Simulation summary

When monoclinic Ca2Pd2Zn in C2/m, #12 is calculated with r2SCAN+D3(BJ), the density of states within about 0.4 eV of the Fermi level is 0.385 states/eV per atom.
We ran DFT (LDA) on tetragonal YBiO2I2 in P4mm, #99 (remark: doubtful) and found that its hole mass (harmonic mean over directions) is 0.595 m_e.
When Sr2La2Ag2Se5S in C2/m is calculated with DFT-PBEsol, the bulk modulus is 48 GPa.
We ran HISS on tetragonal ordered Nb0.5Ta0.5Al3 in P4/mmm, #123 and found that its computed band gap is 0.00 eV.
Measurements on In0.8Ga0.2N (alloy, P63mc) find a thermal conductivity of 5.3 W/(m K) (film, 723 nm, 295 K, time-domain thermoreflectance) and a thermal conductivity of 5.1 W/(m K) (film, 302 nm, 295 K, time-domain thermoreflectance). We ran DFT-PBEsol on tetragonal ordered In0.8Ga0.2N in I-4, #82 and found that its lowest optical phonon at the zone centre (negative if imaginary) is 121.0 cm⁻¹, its mean lattice thermal conductivity at 300 K is 54.99 W/(m K), its lattice thermal conductivity across the c axis at 300 K is 55.08 W/(m K), its lattice thermal conductivity along the c axis at 300 K is 54.80 W/(m K) and its mean lattice thermal conductivity at 300 K with a single isotope of each element is 55.67 W/(m K).
When BaCa4Zn in P4/mmm is calculated with MACE-MPA-0 (machine-learned potential), the volume is 39.2 Å³/atom.
We ran DFT (LDA) on tetragonal BaRhIrAl2 in I-4m2, #119 and found that its computed band gap is 0.00 eV.
When trigonal Ti6Al2N in P-3m1, #164 is calculated with DFT (r2SCAN), the lattice constant a is 5.781 Å, the lattice constant c is 4.697 Å, the density is 4.338 g/cm³ and the mean distance to the nearest neighbour is 2.245 Å.
When orthorhombic SrLaAgSeTe2 in Cmcm, #63 is calculated with DFT (LDA), the mean electron effective mass is 0.76 m_e.
We ran DFT (r2SCAN) on BaMgPF in P4/nmm (remark: without LO-TO splitting) and found that its highest zone-center phonon frequency is 377 cm-1.
We ran DFT (LDA) on SrC2N2Se2 in C2/c and found that its computed smallest direct gap is 3.128 eV.
When orthorhombic Y2NiAg in Amm2, #38 (+4.5% shear strain between [001] and [100]) is calculated with DFT-PBEsol (remark: without LO-TO splitting), the highest zone-center phonon frequency is 189 cm-1.
In the lab, Ni0.5Pt0.5 (alloy, Fm-3m) shows an ordered moment of 0.28 μB (for Ni, magnetic diffuse neutron scattering). We ran DFT (r2SCAN) on rhombohedral PtNi in R-3m, #166 and found that its density of states within about 0.2 eV of the Fermi level is 0.609 states/eV per atom, its mean Fermi velocity is 5.553 10⁵ m/s, its spin polarisation near the Fermi level is -41.42 % and its largest spin moment on one atom is 0.987 μB.
When PbCdSeTe in R3m is calculated with DFT-PBEsol, the computed band gap is 0.00 eV.
We ran DFT (r2SCAN) on tetragonal ordered Ba0.25Ca0.75Te in P4/mmm, #123 (at 2 GPa) and found that its volume is 34.0 Å³/atom.
When orthorhombic KS in Immm, #71 is calculated with SCAN+rVV10, the computed band gap is 1.87 eV.